With PBE, we obtain for SnSi2O6 [C222] a calculated band gap of 3.17 eV.
With PBEsol, we obtain for ordered Hf0.5Ti0.5Si2 [P2/c] a formation enthalpy of -0.62 eV atom⁻¹.
With PBE, we obtain for β-Zn2V2O7 [C2/m] a shortest V–neighbor distance in the first coordination shell of 1.700 Å and a distance from vanadium to the furthest atom in its first coordination sphere of 1.766 Å.
With HSEsol, we obtain for ordered ZrS1.5Se0.5 [P3m1] a calculated band gap of 1.19 eV.
Calculations on HfSiC2 [P63mc] (+1.6% biaxial strain in the (0001) plane) with PBEsol yield a lattice strain perpendicular to the (0001) planes of -1.538 %.
With PBE, we obtain for AlB2N3 [Cm] (+1% uniaxial deformation along [001]) (remark: without LO-TO splitting) a highest-frequency Γ mode without LO–TO splitting of 1279 cm⁻¹.
Calculations on SnCSi6 [P-42m] with PBE yield a V/N of 19.0 Å3/atom.
Calculations on Ag3Cu3Sn2 [Amm2] (+0.8% (001) biaxial strain) with PBEsol yield a distance from silver to the furthest atom in its first coordination sphere of 3.032 Å and a lattice strain perpendicular to the (001) planes of -1.097 %.
With r²SCAN, we obtain for LaCu2 [P6/mmm] a V/N of 20.6 Å3/atom. In experiments on LaCu2 (P6/mmm), the volume is 20.81 Å³/atom (diffraction).
With PBEsol, we obtain for HfSnO4 [Cmmm] a V/N of 12.4 Å3/atom.
With PET-OMat-S (machine-learned potential), we obtain for Co2RuSi6 [P-3m1] (remark: without LO-TO splitting) a highest-frequency Γ mode without LO–TO splitting of 355 cm⁻¹.
Calculations on ordered Zr0.25Ti0.75O2 [Cm] (-2% (100) biaxial strain) with MACE-MPA-0+D3(BJ) (machine-learned potential) yield a strain energy of 8.215 meV/atom and an average in-plane stress (tensile positive) of -5.196 GPa.
Calculations on PtFe [R-3m] with WC (remark: not the ground state) yield a D(E) averaged from about 0.4 eV below to about 0.4 eV above E_F of 1.222 states/eV per atom and a maximum local spin moment of 2.470 Bohr magnetons. As measured, PtFe (CuAuI type, P4/mmm) has an ordered moment of 2.8 μB (for Fe, 300 K, ordered, moment parallel to c, neutron diffraction).
Calculations on cubic SrTiO3 [Pm-3m] (+3% (001) biaxial strain) with HSE06 yield a calculated min. direct gap of 3.489 eV. In the lab, unstrained SrTiO3 (cubic perovskite, Pm-3m) shows a smallest direct gap of 3.75 eV (Γ-Γ).
With rev-vdW-DF2, we obtain for YGaAl4N6 [Cm] an electron effective mass m* of 0.30 m_e.
Calculations on Cs2WBr3I3 [R3m] with PBEsol yield a formation enthalpy of -1.05 eV atom⁻¹.